DFT results

[MACE-MPA-0 (machine-learned potential)] In₂Se₅ in I4/m: average volume per atom = 31 A^3/atom
[DFT-PBEsol] CdCu₂SiS₄ in Pmn2₁, at p = 2.5 GPa: average volume per atom = 18 A^3/atom; vs measured: CdCu2SiS4 (Pmn21) at ambient pressure: volume = 19.24 Å³/atom (diffraction)
[r²SCAN+D3(BJ)] tetraarsenic triselenide in R-3m, at p = 1.5 GPa: average volume per atom = 22 A^3/atom
[PET-MAD-S 1.6 (machine-learned potential)] In₄S₃ in R-3m: average volume per atom = 24 A^3/atom
[DFT-r2SCAN] NiPdMg₂ in P4/mmm: average volume per atom = 15 A^3/atom
[DFT-PBEsol] A15 AuZr₃ in Pm-3n: average volume per atom = 20 A^3/atom; vs measured: volume = 20.64 Å³/atom (diffraction)
[mBEEF] MgBeO2 in Pmc21: average volume per atom = 9 A^3/atom
[DFT-HSE06] Cd2Hg2SeTe3 in Pmm2: average volume per atom = 34 A^3/atom
[DFT-PBEsol] ZnAgPd₂ in Fm-3m: average volume per atom = 15 A^3/atom
[r²SCAN+rVV10] Sn₂Co₂Sr in I4/mmm: average volume per atom = 21 A^3/atom
[PET-OMat-S (machine-learned potential)] AlNiRuNb in I-4m2, at p = 2 GPa: average volume per atom = 14 A^3/atom
[MEAM (force field)] 8H-silicon carbide in P6₃mc, at p = 6 GPa: average volume per atom = 10 A^3/atom; vs measured: SiC (8-layer polytype, P63mc) at ambient pressure: volume = 10.34 Å³/atom (diffraction)
[r²SCAN+D3(BJ)] GaCl₂Br in C2/m, at p = 6 GPa: average volume per atom = 24 A^3/atom
[DFT (LDA)] ordered HgIn₀.₅Al₀.₅I₂ in P1, (001) in-plane biaxial strain of +1.5%: average volume per atom = 35 A^3/atom
[PET-OMAD-S+D3(BJ) (machine-learned potential)] ordered Bi₂S₀.₅Se₀.₅Te₂ in Pm: average volume per atom = 29 A^3/atom
[DFT-r2SCAN] cesium hydrogen sulfide in I4mm: average volume per atom = 34 A^3/atom